First-principles data

With r²SCAN, we obtain for AuBa4Sr in P2_1/m, monoclinic an occupation n_5p per Ba atom of 6.0, a centre of gravity of the occupied Ba 5p states with respect to the Fermi energy of -14.58 eV, an occupation n_5d per Au atom of 9.8 and a centre of gravity of the occupied Au 5d states with respect to the Fermi energy of -4.58 eV.
With r2SCAN+rVV10, we obtain for C15H16ClN3O4 in P-1, triclinic an energy offset between the first and second valence bands of 0.08 eV.
With r²SCAN, we obtain for AgZr2 in P4/nmm, tetragonal an atomic volume of 21.1 A^3/atom. As measured, AgZr2 (I4/mmm) has a volume of 21.08 Å³/atom (diffraction).
With r2SCAN shifted to the HSE06 gap, we obtain for CsBiTeO6 in P312 a direct absorption edge (α = 1 μm⁻¹) of 3.63 eV, a calculated offset of the absorption onset above the band gap of 0.61 eV, a direct absorption edge (α = 10 μm⁻¹) of 3.92 eV, a coefficient of direct absorption for 589 nm light of 0.00 per μm and a maximum theoretical PV efficiency for a 0.5-micrometer-thick absorber (direct absorption only) of 1.1 %.